First-principles data

1. tetragonal KNaEuNbO5 (P4/nmm): DFT (r2SCAN) atomic volume 14.7 A^3/atom
2. orthorhombic LaLuOs4B4 (F222): DFT (r2SCAN) atomic volume 14.8 A^3/atom
3. monoclinic Li7Cr2O2F9 (C2/m): r2SCAN+rVV10 atomic volume 9.5 A^3/atom
4. KAuF2 (I41/amd): DFT (r2SCAN) atomic volume 19.7 A^3/atom
5. B19 MgCd: DFT (r2SCAN) atomic volume 20.9 A^3/atom; vs measured: volume 21.31 Å³/atom (diffraction)
6. orthorhombic LiCu2P (Cmcm): DFT (r2SCAN) atomic volume 13.8 A^3/atom
7. orthorhombic Cs2BiOF3 (Pmc21): DFT (r2SCAN) atomic volume 23.2 A^3/atom
8. rhombohedral Li3MgCo4O8 (R-3m): r2SCAN+U atomic volume 8.4 A^3/atom
9. tetragonal V3Ni2Al13 (I4/mmm): DFT (r2SCAN) atomic volume 14.7 A^3/atom
10. orthorhombic LiTlO2 (Pna21): DFT (PBE) atomic volume 14.2 A^3/atom
11. TlCu3Br4 (I-42m): r2SCAN+rVV10 atomic volume 24.9 A^3/atom
12. tetragonal SrRhSnF (P4/nmm): DFT (r2SCAN) atomic volume 20.9 A^3/atom